Calculations on barium sulfate (space group Cmcm, #63) with DFT-HSE06 yield a calculated smallest valence-to-conduction band separation at the same k-point of 6.79 eV and a calculated E_gap with SO coupling of 6.79 eV.
Calculations on Li2GaAlTe4 (space group I-4) with DFT-HSE06 yield a calculated smallest valence-to-conduction band separation at the same k-point of 2.95 eV.
Calculations on LaBiOS2 (space group P4/nmm, #129) with DFT-HSE06 yield a calculated smallest valence-to-conduction band separation at the same k-point of 1.24 eV. Experimentally, it has a band gap of 1.0 eV (tetragonal layered, CeOBiS2 type, powder, diffuse reflectance).
With DFT-HSE06, we obtain for SiS2 (space group R-3m) a calculated smallest valence-to-conduction band separation at the same k-point of 2.58 eV.
With DFT-HSE06, we obtain for Y2Be2ZrO7 (space group C2/c, #15) a calculated smallest valence-to-conduction band separation at the same k-point of 5.09 eV and a calculated E_gap with SO coupling of 4.78 eV.
With DFT-HSE06, we obtain for rhombohedral silver bismuth selenide a calculated smallest valence-to-conduction band separation at the same k-point of 1.37 eV.
Calculations on Ag5Au3Te4 (space group I41) with DFT-HSE06 yield a calculated smallest valence-to-conduction band separation at the same k-point of 0.91 eV.
With DFT-r2SCAN, we obtain for Lu2ZnO4 (space group Fd-3m) a calculated smallest valence-to-conduction band separation at the same k-point of 2.84 eV.